Simulation summary

[r2SCAN+rVV10] Bi₄InSe₇ in C2/m, No. 12: volume per atom = 28.2 Å³ per atom
[r2SCAN+rVV10] Ag₂ZnSnTe₂S₂ in Fmm2, No. 42: D_calc = 5.57 g/cm^3, energy above the lowest-energy combination of other phases = 114 meV/atom, E_coh = 3.13 eV atom⁻¹, DOS(EF) = 0.05 per eV per atom
[hybrid DFT (HSE06)] LiAlS₂ in I-42d, No. 122: volume per atom = 19.8 Å³ per atom
[r2SCAN+rVV10, against HSE06's band edges] Cd2SnSiAs4 in I-4, Fe on Si's site: donor ionization energy ΔED from the conduction band edge = 0.77 eV, acceptor transition level relative to the valence band maximum = 0.38 eV, deepest defect energy level (above the VBM or below the CBM, whichever is closer) = 0.38 eV, defect emission peak energy = 0.42 eV, defect capture barrier Eb (classical) = 0.41 eV
[PBEsol ΔSCF, scaled to measurement] GdHO in F-43m, No. 216: est. first 4f-to-5d transition energy of Ce(III) in absorption = 2.57 eV
[r2SCAN+rVV10] BaCuScSe₃ in Cmcm, No. 63: net magnetization = 0.00 μB per atom
[hybrid DFT (HSE06)] LiNbO3-type MgSnO₃: calculated bandgap = 4.14 eV; vs lab value: MgSnO3 (phase not stated): optical gap = 3.38 eV (film, direct allowed, spray-deposited from 1:1 Mg:Sn solution, annealed at 500 C, Tauc plot)
[DFT (r2SCAN)] ThPdAl in P-62m, No. 189: volume per atom = 21.4 Å³ per atom